Computed values

Compound; Space group; System; Method; Theoretical Eg [eV]; experimental value
PbCaLi2Cl6; R3, #146; +3% axial strain in the [0001] direction; PBE0; 6.1; -
SnSe2; R-3m; -; HSE06+D3(BJ); 1.0; SnSe2 (CdI2 type (C6), P-3m1): band gap = 1.0 eV (indirect)
Lu2ZnSi; P4/mmm; -; LDA; 0.0; -
TaNbCo2Si4; P-4m2; on the lattice of TaNbCo2Al4; LAK; 0.0; -
2H delafossite CuYO2; -; (10-10) in-plane biaxial strain of +1.2%; GW (G₀W₀@HSE06); 4.3; unstrained CuYO2 (phase not stated): optical gap = 3.5 eV
CdLiPS4; I-4, #82; -; TASK; 4.0; -
C4H4AlI3N2; P-1, #2; -; optPBE-vdW; 2.0; -
Al3In2Sc2N7; Cm, #8; -2.4% axial strain in the [010] direction; DD-RSH-CAM; 3.4; -
orthorhombic dimolybdenum carbide; -; (100) in-plane biaxial strain of +1%; HISS; 0.0; unstrained Mo2C (alpha-Mo2C, orthorhombic, Pbcn): band gap = 0 eV (a metal, no gap)
Bi2SnCaO8; Cmm2, #35; -; PBEsol; 0.0; -
α-Sr2VO4; I4/mmm; -0.5% biaxial strain in the (100) plane; r2SCAN; 0.0; Sr2VO4 (I4/mmm): band gap = 0.2 eV (film, optical conductivity)
NbTi3Se8; P-3m1, #164; -; BEEF-vdW; 0.0; -